MgZnO2 [R-3m, No. 166], -0.8% uniaxial strain parallel to [0001] by MACE-MPA-0 (machine-learned potential) → volume per atom 9.9 Å³ per atom
nickel carbodiimide [R-3m, No. 166], under biaxial strain of -3% in the (0001) plane by r2SCAN+rVV10 → volume per atom 9.3 Å³ per atom; vs lab value: unstrained NiCN2 (P63/mmc): volume = 9.98 Å³/atom (293 K, diffraction)